First-principles data

HSE06 gives MgTe (magnesium telluride) (space group R3m, no. 160) (pressurized to 0.5 GPa) a calculated direct band gap of 3.345 eV. In experiments on MgTe (F-43m) at ambient pressure, the band gap is 3.5 eV (quoted in the Experimental column of Table 1).